Calculated properties

With DFT (r2SCAN), we obtain for Al2LaPt3 [P6/mmm] a cell volume per atom of 18.1 Å^3/atom. With anisotropic Eliashberg theory in PBEsol, we obtain for Lu3Al [Pm-3m] a superconducting transition temperature from anisotropic Eliashberg theory of 0.3 K. With r2SCAN+rVV10, we obtain for Sc2Zn5 [P4/mbm] a mass per unit volume of 5.40 g/cc, a signed distance to the hull of all other phases (positive above) of 290 meV per atom, an E_coh of 2.50 eV/atom and an electronic density of states at the Fermi level N(E_F) of 0.66 per eV per atom. With DFT-PBE, we obtain for YMgTl2 [Fm-3m] a mass per unit volume of 8.32 g/cc, a signed distance to the hull of all other phases (positive above) of 44 meV per atom, an E_coh of 2.65 eV/atom and an electronic density of states at the Fermi level N(E_F) of 0.48 per eV per atom. Calculations on Y2MgAl3 [R-3m] with DFT (r2SCAN) yield a ΔE_f of -0.44 eV/atom. Calculations on Co2Cu3Li5O10 [R-3m] with r2SCAN+U yield a mass per unit volume of 5.03 g/cc and a signed distance to the hull of all other phases (positive above) of 16 meV per atom. Calculations on Al2As2Cs2O7 [Imm2] with DD-r2SCANH with spin-orbit coupling yield a calculated VBM–CBM gap of 6.52 eV. With PBE0, we obtain for mixed-valence perovskite AuBr3Cs a ΔE_f of -0.99 eV/atom. Calculations on RbN3 (rubidium azide) [C2/m] with hybrid DFT (HSE06) yield a calculated VBM–CBM gap of 5.75 eV. Calculations on Bi2IInTe4 [C2/m] with hybrid DFT (HSE06) yield a calculated minimum direct band gap of 1.28 eV. With DFT (r2SCAN), we obtain for KCu2S2 [I4/mmm] a minimum plasma energy over polarizations of 1.46 eV, a flat-surface absorptance averaged over the solar spectrum of 70 % and an ω_p,mid/ω_p,max (principal values) of 1. With hybrid DFT (HSE06), we obtain for PbTiTeO6 [P312] a calculated VBM–CBM gap of 2.78 eV. With DFT (r2SCAN), we obtain for HgO6SrTi2 [P42/nmc] a calculated Kane energy at the minimum direct band gap of 0.00 eV. With DFT (r2SCAN), we obtain for Cl2FRbSn [Cm] a magnetization M of 0.00 μB/atom. With r2SCAN+rVV10, we obtain for Bi4Li7Pt4 [P-43m] a mass per unit volume of 10.40 g/cc, a signed distance to the hull of all other phases (positive above) of 0 meV per atom, an E_coh of 3.60 eV/atom and an electronic density of states at the Fermi level N(E_F) of 0.28 per eV per atom. With DFT (r2SCAN), we obtain for La4Mg2Be3Si5 [Amm2] a ΔE_f of -0.58 eV/atom. Calculations on Ga2Te5Zn2 [Imm2] (temperature: 300, grain: 50) with DFT (r2SCAN) yield a r2SCAN lattice thermal conductivity for 50 nm grains normalized to the bulk value at 300 K of 51 %. Calculations on BaCuScTe3 [Cmcm] (temperature: 300) with self-consistent phonons (a learned potential corrected by r2SCAN, on DFT's structure as the potential relaxed it when warm) yield a static frequency of the softest supercell mode at 300 K from SCPH with an r2SCAN-corrected MLIP of 20 cm-1, a SCPH static frequency of the lowest cell-doubling phonon at 300 K with an r2SCAN-corrected MLIP of 20 cm-1, a lowest static optical phonon frequency at Γ (SCPH, r²SCAN-corrected potential, 300 K) of 43 cm-1, a σ^A (300 K, SCPH, r²SCAN-corrected ML potential) of 0.30, a V(300 K) from SCPH with an ML potential corrected to r²SCAN of 30.04 Å^3/atom and a vibrational free energy F_vib at T = 300 K (SCPH, r²SCAN-corrected ML potential) of -57.8 meV per atom. Calculations on PdV2 [P4/nmm] with r2SCAN, from the optical spectrum yield an ω_p,intra of 3.74 eV. Calculations on B2SiW5 [I4/mcm] with a learned potential, quasi-harmonic to first order, on a structure that the potential relaxed and DFT didn't yield a mean linear thermal expansivity at 300 K calculated with a machine-learned force field (MLFF) of 6.0 10⁻⁶/K, a linear thermal expansivity α averaged over 300–1000 K with a machine-learned force field of 6.6 10⁻⁶/K, an average Grüneisen parameter at 300 K from a machine-learning potential of 1.99, a thermal pressure coefficient at 300 K from a machine-learning potential of 5.49 MPa/K, a lattice thermal expansion coefficient (1/a)(da/dT) at 300 K with an ML potential of 4.9 10⁻⁶/K and a linear thermal expansion coefficient along the b axis at 300 K from a machine-learned potential of 4.9 10⁻⁶/K. With DFT-PBE, we obtain for LuRhAl5 [P4/mmm] a magnetization M of 0.00 μB/atom. Calculations on LiWSbO6 [Pbcn] with r2SCAN+rVV10 yield a mass per unit volume of 7.05 g/cc, a signed distance to the hull of all other phases (positive above) of 32 meV per atom and an E_coh of 5.40 eV/atom. With r2SCAN+D4, we obtain for ZrCl4 (zirconium tetrachloride) [Fdd2] a cell volume per atom of 26.2 Å^3/atom. Experiment gives ZrCl4 (P2/c) a volume of 27.82 Å³/atom (diffraction). Calculations on HgKSbSe3 [P213] with DFT (r2SCAN) yield a ΔE_f of -0.62 eV/atom.